Calculated properties

Ni [Fm-3m] by DFT-PBEsol → elastic stiffness coefficient c$_{12}$ 185.5 GPa, elastic stiffness coefficient c$_{44}$ 150.7 GPa, maximum spin magnetic moment on a single atom 0.676 Bohr magnetons [lab value: C12 = 147.3 GPa (fcc), C44 = 122 GPa (fcc, single crystal), ordered moment = 0.62 μB (for Ni, neutron scattering)]
bcc iron by DFT-PBEsol → elastic stiffness coefficient c$_{12}$ 172.0 GPa, elastic stiffness coefficient c$_{44}$ 124.8 GPa, maximum spin magnetic moment on a single atom 2.111 Bohr magnetons, Voigt-Reuss-Hill Poisson ratio ν$_{VRH}$ 0.301, longitudinal sound velocity v$_{l}$ (polycrystalline) 6.477 km/s, shear sound speed (polycrystalline) 3.457 km/s [lab value: C12 = 134.7 GPa (α, single crystal), C44 = 116.5 GPa (bcc, single crystal, 298 K), ordered moment = 2.2 μB (bcc, for Fe, 0 K, neutron diffraction), Poisson's ratio = 0.288 (bcc, polycrystal), longitudinal speed of sound = 5.85 km/s (293 K, isotropic solid), transverse speed of sound = 3224 m/s (293 K)]
NbV [Pm$\bar{3}$m, No. 221] by DFT-PBE → elastic stiffness coefficient c$_{12}$ 134.7 GPa, elastic stiffness coefficient c$_{44}$ 10.71 GPa, Voigt-Reuss-Hill Poisson ratio ν$_{VRH}$ 0.438, longitudinal sound velocity v$_{l}$ (polycrystalline) 5.184 km/s, shear sound speed (polycrystalline) 1.725 km/s, Debye temperature Θ$_{D}$ from the average sound velocity 232.4 K [lab value: Nb0.5V0.5 (alloy, Im-3m): Debye temperature = 305 K (calorimetric); NbV (alloy, Im-3m): Poisson's ratio = 0.381 (Hill average of constants from in-situ neutron diffraction)]
Co [Fm-3m] by DFT-PBEsol → elastic stiffness coefficient c$_{12}$ 192.5 GPa, elastic stiffness coefficient c$_{44}$ 162.4 GPa, maximum spin magnetic moment on a single atom 1.612 Bohr magnetons [lab value: C12 = 160 GPa (298 K), C44 = 92 GPa (298 K); Co (cubic close-packed (fcc), nanocrystalline, Fm-3m): ordered moment = 1.8 μB (film, 21.6 nm, for Co, 300 K, SQUID magnetometry)]
VNiSi [F$\bar{4}$3m, No. 216] by DFT-PBEsol → elastic stiffness coefficient c$_{12}$ 141.4 GPa, elastic stiffness coefficient c$_{44}$ 92.72 GPa, maximum spin magnetic moment on a single atom 0.741 Bohr magnetons, Voigt-Reuss-Hill Poisson ratio ν$_{VRH}$ 0.310, longitudinal sound velocity v$_{l}$ (polycrystalline) 7.112 km/s, shear sound speed (polycrystalline) 3.728 km/s
rock salt ferrous oxide by DFT-PBEsol → elastic stiffness coefficient c$_{12}$ 157.8 GPa, elastic stiffness coefficient c$_{44}$ 33.76 GPa, maximum spin magnetic moment on a single atom 3.604 Bohr magnetons [lab value: C12 = 121 GPa (cubic, 298 K, Fe1-xO), C44 = 46 GPa (wüstite, single crystal), ordered moment = 4.03 μB (for Fe, for the composition Fe₀.₉₉O, at 8 K, by neutron diffraction, on a powder)]
L12 Fe$_{3}$Ga by DFT (r2SCAN) → elastic stiffness coefficient c$_{12}$ 160.5 GPa, elastic stiffness coefficient c$_{44}$ 129.2 GPa, maximum spin magnetic moment on a single atom 2.552 Bohr magnetons, Voigt-Reuss-Hill Poisson ratio ν$_{VRH}$ 0.342 [lab value: Fe3Ga (Fm-3m): ordered moment = 2.18 μB (for Fe, 298 K, site D)]
VZrC$_{2}$ [P4/mmm, No. 123], fixed HfZrC$_{2}$ cell by DFT-PBE → elastic stiffness coefficient c$_{12}$ 30.99 GPa, elastic stiffness coefficient c$_{13}$ 59.73 GPa, elastic stiffness coefficient c$_{33}$ 234.9 GPa, elastic stiffness coefficient c$_{44}$ 130.9 GPa, maximum spin magnetic moment on a single atom 0.280 Bohr magnetons, free-carrier plasma energy averaged over all directions 4.018 eV
ZrCo$_{2}$Sn [Fm$\bar{3}$m, No. 225], fixed TiCo$_{2}$Sn cell by DFT (r2SCAN) → elastic stiffness coefficient c$_{12}$ 187.8 GPa, elastic stiffness coefficient c$_{44}$ 138.4 GPa, maximum spin magnetic moment on a single atom 1.164 Bohr magnetons, Voigt-Reuss-Hill Poisson ratio ν$_{VRH}$ 0.296, longitudinal sound velocity v$_{l}$ (polycrystalline) 6.438 km/s, shear sound speed (polycrystalline) 3.464 km/s
manganese metal [Im$\bar{3}$m, No. 229] by DFT-PBEsol (remark: not the ground state) → elastic stiffness coefficient c$_{12}$ 253.4 GPa, elastic stiffness coefficient c$_{44}$ 149.1 GPa, maximum spin magnetic moment on a single atom 0.793 Bohr magnetons, Voigt-Reuss-Hill Poisson ratio ν$_{VRH}$ 0.390 [lab value: Mn (I-43m): ordered moment = 1.9 μB (for Mn), Poisson's ratio = 0.24 (polycrystal, derived from measured elastic moduli)]
CrHfCN [P4/mmm] by DFT-PBEsol → elastic stiffness coefficient c$_{12}$ 179.9 GPa, elastic stiffness coefficient c$_{13}$ 102.9 GPa, elastic stiffness coefficient c$_{33}$ 485.0 GPa, elastic stiffness coefficient c$_{44}$ 131.9 GPa, maximum spin magnetic moment on a single atom 1.984 Bohr magnetons, Voigt-Reuss-Hill Poisson ratio ν$_{VRH}$ 0.228
τ-manganese aluminum by DFT (LDA) → elastic stiffness coefficient c$_{12}$ 57.28 GPa, elastic stiffness coefficient c$_{13}$ 122.0 GPa, elastic stiffness coefficient c$_{33}$ 167.2 GPa, elastic stiffness coefficient c$_{44}$ 141.1 GPa, maximum spin magnetic moment on a single atom 2.410 Bohr magnetons [lab value: MnAl (τ, P4/mmm): ordered moment = 1.94 μB (for Mn)]
CoRu [P4/mmm, No. 123] by DFT-PBEsol → elastic stiffness coefficient c$_{12}$ 140.0 GPa, elastic stiffness coefficient c$_{13}$ 224.5 GPa, elastic stiffness coefficient c$_{33}$ 468.2 GPa, elastic stiffness coefficient c$_{44}$ 235.1 GPa, maximum spin magnetic moment on a single atom 0.371 Bohr magnetons, Voigt-Reuss-Hill Poisson ratio ν$_{VRH}$ 0.254
trichromium silicide [Fm$\bar{3}$m, No. 225] by DFT-PBEsol → elastic stiffness coefficient c$_{12}$ 198.4 GPa, elastic stiffness coefficient c$_{44}$ 138.8 GPa, maximum spin magnetic moment on a single atom 0.596 Bohr magnetons, Voigt-Reuss-Hill Poisson ratio ν$_{VRH}$ 0.323, longitudinal sound velocity v$_{l}$ (polycrystalline) 7.243 km/s, shear sound speed (polycrystalline) 3.703 km/s [lab value: Cr3Si (Pm-3n): Poisson's ratio = 0.286]
CuZnO$_{2}$ [P$\bar{4}$m2, No. 115] by DFT-PBE → elastic stiffness coefficient c$_{12}$ 73.67 GPa, elastic stiffness coefficient c$_{13}$ 121.8 GPa, elastic stiffness coefficient c$_{33}$ 162.6 GPa, elastic stiffness coefficient c$_{44}$ 47.13 GPa, maximum spin magnetic moment on a single atom 0.522 Bohr magnetons, Voigt-Reuss-Hill Poisson ratio ν$_{VRH}$ 0.395
ScNi$_{3}$ [Pm$\bar{3}$m, No. 221] by DFT-PBEsol → elastic stiffness coefficient c$_{12}$ 128.1 GPa, elastic stiffness coefficient c$_{44}$ 100.4 GPa, maximum spin magnetic moment on a single atom 0.197 Bohr magnetons, Voigt-Reuss-Hill Poisson ratio ν$_{VRH}$ 0.293, longitudinal sound velocity v$_{l}$ (polycrystalline) 5.996 km/s, shear sound speed (polycrystalline) 3.242 km/s
fct iron platinum by DFT-PBEsol → elastic stiffness coefficient c$_{12}$ 89.11 GPa, elastic stiffness coefficient c$_{13}$ 172.7 GPa, elastic stiffness coefficient c$_{33}$ 346.8 GPa, elastic stiffness coefficient c$_{44}$ 129.5 GPa, maximum spin magnetic moment on a single atom 2.855 Bohr magnetons, Voigt-Reuss-Hill Poisson ratio ν$_{VRH}$ 0.296 [lab value: ordered moment = 2.8 μB (for Fe, by neutron diffraction, on a bulk sample)]
rock salt chromium mononitride [Fm$\bar{3}$m, No. 225] by DFT-PBE (remark: not the ground state) → elastic stiffness coefficient c$_{12}$ 113.4 GPa, elastic stiffness coefficient c$_{44}$ 89.01 GPa, maximum spin magnetic moment on a single atom 2.414 Bohr magnetons, Voigt-Reuss-Hill Poisson ratio ν$_{VRH}$ 0.279, longitudinal sound velocity v$_{l}$ (polycrystalline) 7.407 km/s, shear sound speed (polycrystalline) 4.100 km/s [lab value: ordered moment = 2.4 μB (for Cr, in the orthorhombic phase below the Néel point, by neutron diffraction); CrN (Fm-3m): Poisson's ratio = 0.22 (film)]
Co$_{3}$Fe [Pm$\bar{3}$m, No. 221] by DFT-PBE → elastic stiffness coefficient c$_{12}$ 171.2 GPa, elastic stiffness coefficient c$_{44}$ 129.8 GPa, maximum spin magnetic moment on a single atom 2.623 Bohr magnetons, Voigt-Reuss-Hill Poisson ratio ν$_{VRH}$ 0.313, longitudinal sound velocity v$_{l}$ (polycrystalline) 6.071 km/s, shear sound speed (polycrystalline) 3.165 km/s
RuMn [Pm$\bar{3}$m, No. 221] by DFT-PBE → elastic stiffness coefficient c$_{12}$ 168.2 GPa, elastic stiffness coefficient c$_{44}$ 151.4 GPa, maximum spin magnetic moment on a single atom 3.037 Bohr magnetons, Voigt-Reuss-Hill Poisson ratio ν$_{VRH}$ 0.283, longitudinal sound velocity v$_{l}$ (polycrystalline) 6.029 km/s, shear sound speed (polycrystalline) 3.314 km/s
YCu$_{2}$Er [Fm$\bar{3}$m, No. 225], fixed YCu$_{2}$In cell by DFT-PBEsol → elastic stiffness coefficient c$_{12}$ 98.28 GPa, elastic stiffness coefficient c$_{44}$ 60.02 GPa, maximum spin magnetic moment on a single atom 2.546 Bohr magnetons, Voigt-Reuss-Hill Poisson ratio ν$_{VRH}$ 0.326, longitudinal sound velocity v$_{l}$ (polycrystalline) 4.489 km/s, shear sound speed (polycrystalline) 2.280 km/s
L12 Fe$_{3}$Ge by DFT (r2SCAN) → elastic stiffness coefficient c$_{12}$ 134.8 GPa, elastic stiffness coefficient c$_{44}$ 110.2 GPa, maximum spin magnetic moment on a single atom 2.711 Bohr magnetons, Voigt-Reuss-Hill Poisson ratio ν$_{VRH}$ 0.303, longitudinal sound velocity v$_{l}$ (polycrystalline) 5.648 km/s, shear sound speed (polycrystalline) 3.001 km/s [lab value: ordered moment = 2.2 μB (for Fe, by magnetisation measurements)]
awaruite (Ni$_{3}$Fe) by DFT-PBEsol → elastic stiffness coefficient c$_{12}$ 178.0 GPa, elastic stiffness coefficient c$_{44}$ 145.4 GPa, maximum spin magnetic moment on a single atom 2.828 Bohr magnetons, Voigt-Reuss-Hill Poisson ratio ν$_{VRH}$ 0.293, longitudinal sound velocity v$_{l}$ (polycrystalline) 6.348 km/s, shear sound speed (polycrystalline) 3.434 km/s [lab value: C12 = 153.8 GPa (rectangular parallelepiped resonance), C44 = 124 GPa (298 K), ordered moment = 2.99 μB (Cu3Au type, for Fe, ordered state)]
GeSSe [P3m1, No. 156] by PBE+D3(BJ) → elastic stiffness coefficient c$_{12}$ 44.55 GPa, elastic stiffness coefficient c$_{33}$ 32.79 GPa, elastic stiffness coefficient c$_{44}$ 10.78 GPa